Computed values

Formula & Space group & System & measured & Theory & Remark & Computed band gap E$_g$ [eV] \\
\hline
trigonal Al$_4$NP$_2$Sb & #156 & - & - & r²SCAN & - & 0.0 \\
BaSrZr2O6 & R3m & at 15 GPa & - & GGA-PBEsol & doubtful: the cell's symmetry or starting geometry may have kept it from a lower structure & 3.4 \\
Cd5S4Se & I4/m & -1% uniaxial strain along [001] & - & HSE03 & - & 0.8 \\
MgCdZn4S2Se4 & P1 & - & - & HSE & - & 2.6 \\
cubic Co$_7$Mn & #225 & - & - & WC & - & 0.0 \\
chalcopyrite AgGaS2 & I-42d & - & band gap 2.7 eV & HSE & - & 2.3 \\
tetragonal B$_4$CrMoNb$_4$ & #83 & using the Nb$_4$CrCuB$_4$ cell parameters & - & WC & - & 0.0 \\
triclinic AuLuPd$_3$ & #1 & - & - & HSE & - & 0.0 \\
rhombohedral AgK$_2$Rb$_3$Sb$_2$ & #166 & - & - & GW (G0W0 from HSE06) & - & 1.9 \\
hexagonal AlYZn & #194 & (0001) biaxial strain, ε = -2.4% & - & vdW-DF-cx & - & 0.0 \\
cubic krypton & #225 & at a pressure of 6 GPa & Kr (solid, Fm-3m) at ambient pressure: band gap 11.7 eV (20 K, optical absorption) & HISS & - & 9.8 \\
tetragonal CrPbRh$_2$ & #139 & using the CrRh$_2$Sn cell parameters & - & rSCAN & - & 0.0 \\
monoclinic ordered Cs$_{1.5}$K$_{1.5}$H$_2$F & #5 & - & - & HSE & - & 4.1 \\
rhombohedral GaInMgO$_4$ & #160 & - & - & GGA-PBEsol & - & 2.1 \\
trigonal Al$_6$AsN$_2$P$_3$ & #156 & at a pressure of 2 GPa & - & B3LYP & - & 0.7 \\
HgI & I4/mmm & -3% biaxial strain in the (001) plane & HgI (I4/mmm): band gap 2.37 eV (at 300 K, by optical absorption, on a single crystal) & DD-r2SCANH & - & 2.2 \\
tetragonal Cu$_2$I$_4$Mg & #121 & - & - & HSE & - & 3.3 \\
monoclinic Al$_2$Ga$_2$In$_2$SeTe$_5$ & #8 & - & - & DFT-LDA & - & 0.9 \\
trigonal Cr$_2$N$_4$NbW & #156 & (0001) biaxial strain, ε = +1.6% & - & WC & - & 0.0 \\
SrPbH2O2ClBr & P3m1 & +1.6% uniaxial strain along [11-20] & - & r²SCAN & - & 3.4 \\
tetragonal Br$_4$Cl$_2$Cs$_2$S & #139 & - & - & HSE & - & 2.6 \\
CdS2O7 & P-1 & - & - & vdW-DF2 & - & 4.1 \\
4H-tin disulfide & - & under uniaxial strain of +2% in the [11-20] direction, other dimensions fixed & unstrained SnS2 (4-layer polytype, P63mc): band gap 2.22 eV (optical absorption) & HSE06+D3 & - & 2.2 \\
monoclinic Cd$_2$PbSe$_4$Zn & #8 & - & - & B3LYP & - & 1.3 \\
orthorhombic ordered Cd$_{0.5}$Zn$_{0.5}$Se & #33 & - & Cd0.5Zn0.5Se (alloy, F-43m): band gap 2.1 eV (experimental value quoted from Adachi's 2009 compilation) & PBE0 & - & 2.5 \\
triclinic C$_9$H$_5$N & #2 & at a pressure of 2 GPa & - & RS-DDH & - & 4.8 \\
monoclinic Ag$_2$La$_4$Ru & #12 & at a pressure of 6 GPa & - & DFT-LDA & - & 0.0 \\
tetragonal AgAl$_3$Bi$_2$Se$_2$ & #115 & at a pressure of 3 GPa & - & HSE & - & 0.6 \\
gamma-zirconium monohydride & - & +1.6% (001) biaxial strain, out-of-plane dimension fixed & - & DFT-LDA & - & 0.0 \\
tetragonal LaPt$_2$Zn$_2$ & #139 & - & - & vdW-DF2 & - & 0.0 \\
trigonal BiGeLiSe$_3$ & #156 & P3m1-ordered, unlike-pair fraction 50% & - & r2SCANh & - & 1.7 \\
monoclinic S$_5$SeTiZr$_2$ & #8 & - & - & r2SCAN+rVV10 & - & 0.7 \\